With r2SCAN meta-GGA, we obtain for UAsTe in P4/nmm, #129 a V/N of 26.1 A^3/atom. In experiments on it, the volume is 25.36 Å³/atom (diffraction).
Calculations on Nb3TeI7 in P3m1 with PET-OMAD-S+D3(BJ) (machine-learned potential) yield a V/N of 28.7 A^3/atom.
Calculations on Pd6SbTe2 in I4mm, #107 (-0.5% biaxial strain in the (001) plane) with HSE06 hybrid DFT yield a V/N of 19.0 A^3/atom.
Calculations on Au2GaSe3 in Cc, #9 with DFT (PBEsol) yield a V/N of 24.3 A^3/atom.
Calculations on L12 Ni3Fe (+1.5% biaxial strain in the (111) plane) with r2SCAN meta-GGA yield a V/N of 11.1 A^3/atom. Experiment gives unstrained Ni3Fe (Pm-3m) a volume of 11.14 Å³/atom (diffraction).
Calculations on CaAu4Ag2 in I4/mmm with PET-OMAD-S (machine-learned potential) yield a V/N of 18.9 A^3/atom.
Calculations on ordered In0.75Ga0.25P in I-42m, #121 with BEEF-vdW yield a V/N of 25.2 A^3/atom.
With SevenNet-0 (machine-learned potential), we obtain for Ga3Se3S in R-3m, #166 a V/N of 22.5 A^3/atom.